Calculated properties

Crystal & Space group & Case & Theory & Remark & Result & measured \\
\hline
CuIr & P-6m2 & - & PET-OMAD-S (machine-learned potential) & - & single-crystal elastic constant C44 67.78 GPa; Poisson's ratio (Hill) 0.329; longitudinal sound velocity vl (polycrystalline) 4.810 km/s; polycrystalline transverse sound velocity 2.429 km/s; θD from elastic constants 345.1 K & - \\
LiRhAl2 & Fm-3m & - & DFT-PBEsol & - & single-crystal elastic constant C44 104.2 GPa; Poisson's ratio (Hill) 0.285; longitudinal sound velocity vl (polycrystalline) 6.501 km/s; polycrystalline transverse sound velocity 3.564 km/s; θD from elastic constants 498.3 K & - \\
hexagonal-diamond Ge & P63/mmc & started as lonsdaleite & DFT-PBEsol & - & single-crystal elastic constant C44 38.06 GPa; Poisson's ratio (Hill) 0.217; Vickers hardness predicted by an empirical model 6.995 GPa; longitudinal sound velocity vl (polycrystalline) 4.919 km/s; polycrystalline transverse sound velocity 2.957 km/s; θD from elastic constants 343.6 K & Ge (Fd-3m): microindentation hardness 7.644 GPa, longitudinal speed of sound 5400 m/s (low frequency), transverse speed of sound 3.1 km/s (293 K); Ge (cubic, Fd-3m): Debye temperature 366 K (300 K); Ge (diamond, Fd-3m): Poisson's ratio 0.26 (300 K) \\
RbO2 & I4/mmm & on the lattice of BaO2 & DFT-PBEsol & - & single-crystal elastic constant C44 -8.04 GPa & - \\
AgCu2Sb & P-6m2 & - & PET-OMat-S (machine-learned potential) & - & single-crystal elastic constant C44 26.25 GPa; Poisson's ratio (Hill) 0.443 & - \\
AlB2-type B2Nb & P6/mmm & - & PET-OMat-S (machine-learned potential) & - & single-crystal elastic constant C44 214.6 GPa; Poisson's ratio (Hill) 0.193; longitudinal sound velocity vl (polycrystalline) 8.871 km/s; polycrystalline transverse sound velocity 5.471 km/s; θD from elastic constants 853.0 K & Debye temperature 846 K (polycrystal, calorimetric, low-temperature specific heat) \\
TiCuAl & I4mm & - & EAM (force field) & doubtful: it relaxed to a cell whose proportions differ from the given one's by over 8% & single-crystal elastic constant C44 53.97 GPa; Poisson's ratio (Hill) 0.315; longitudinal sound velocity vl (polycrystalline) 5.026 km/s; polycrystalline transverse sound velocity 2.612 km/s; θD from elastic constants 348.6 K & - \\
Li2MgPb & Fm-3m & - & DFT-PBEsol & - & single-crystal elastic constant C44 40.71 GPa; Poisson's ratio (Hill) 0.243 & - \\